DFT results

In experiments on SrTiO3 (Pm-3m), the band gap is 3.1 eV (perovskite, indirect). B3LYP predicts that cubic SrTiO3 (space group Pm-3m) has a calculated band gap of 3.64 eV.
Experimentally, Ca2CuO3 (Immm) has a band gap of 1.7 eV (electron spectroscopy). r2SCAN+D3(BJ) predicts that Ca₂CuO₃ (space group Immm) has a calculated band gap of 0.00 eV.
r2SCAN+D3(BJ) predicts that a (111)-oriented slab of Rb₂SbCl₆ (~12 Å thick) has a calculated band gap of 0.00 eV.
rev-vdW-DF2 gives GePBr (space group C2) a calculated band gap of 0.00 eV.
Measurements on bulk CaI2 (P-3m1) find a band gap of 6.0 eV. DFT (r2SCAN) gives CaI₂(001) (space group Pnnm) (13.7 Å thin film) a calculated band gap of 4.17 eV.
PW91 predicts that In₄P₂AsSb (space group Pmm2) has a calculated band gap of 0.00 eV.
HSE03 predicts that the (11-20) surface of CdHgSSe (space group R3m) (4.2 Å film) has a calculated band gap of 2.21 eV.
HSE06@PBE gives AlGaAs₂(100) (space group P-4m2) (10.2 Å thin film) a calculated band gap of 1.42 eV.
DFT (PBE) predicts that YSc₂N₃ (space group I4/mmm) has a calculated band gap of 0.00 eV.
HSE06@PBE predicts that GaBN₂(11-20) (space group R3m) (4.3 Å thin film) has a calculated band gap of 2.05 eV.
vdW-DF-C09 predicts that the (100) surface of HfZrSi4 (space group Pmma) (7.3 Å film) has a calculated band gap of 0.00 eV.
Measurements on Ag2O (Pn-3m) find a band gap of 1.2 eV (300 K). HSE06@PBE predicts that cuprite-type Ag2O (space group Pn-3m) has a calculated band gap of 1.22 eV.
r2SCAN0 gives Na₂LiRh₃O₆(010) (space group C2/m) (14.1 Å thin film) (remark: doubtful: the step to a band edge, which was taken from another method's bands, may not hold here) a calculated band gap of 2.18 eV.
hybrid DFT (HSE06) predicts that BaCaPt₃O₈ (space group R3m) has a calculated band gap of 2.30 eV.
HSE06@PBE gives an ultrathin sheet of SnAsSe₃ (space group R-3) (1 layer thick) a calculated band gap of 1.00 eV.
DFT (PBEsol) gives a (110)-oriented slab of AuInSn₂ (ca. 7 Å thick, in the ordered crystal's own setting) a calculated band gap of 0.00 eV.
Measurements on Sb2O3 (phase not stated) find a band gap of 4.2 eV. PBE+D3(BJ) gives Sb₂O₃ (space group P2₁/c) a calculated band gap of 2.55 eV.
In the lab, bulk GaN (wurtzite, P63mc) shows a band gap of 3.4 eV (optical). DFT (PBEsol) predicts that GaN(11-20) (8.0 Å thin film) has a calculated band gap of 1.72 eV.
HSE06@PBE predicts that Li₃Al₂GaO₆(10-10) (space group P31m) (4.6 Å thin film) has a calculated band gap of 3.90 eV.
PBE0@PBE predicts that Mg₂Zn₆S₆SeTe (space group Cm) has a calculated band gap of 2.33 eV.
PBE+D3(BJ) gives an ultrathin sheet of InGaSe₃ (space group R3m) (1 layer thick) a calculated band gap of 0.46 eV.
In the lab, SnSSe (alloy, P-3m1) shows a band gap of 1.59 eV (nanostructure, diffuse reflectance). PBEsol+D3(BJ) gives an ultrathin sheet of SnSSe (space group P6₃mc) (layer count 2) a calculated band gap of 0.65 eV.
hybrid DFT (HSE06) predicts that the (010) surface of Al2CO (space group Ima2) (7.8 Å film) has a calculated band gap of 1.50 eV.
HSE06@PBE predicts that SnSiO₄(100) (space group Pmn2₁) (8.9 Å thin film) has a calculated band gap of 2.23 eV.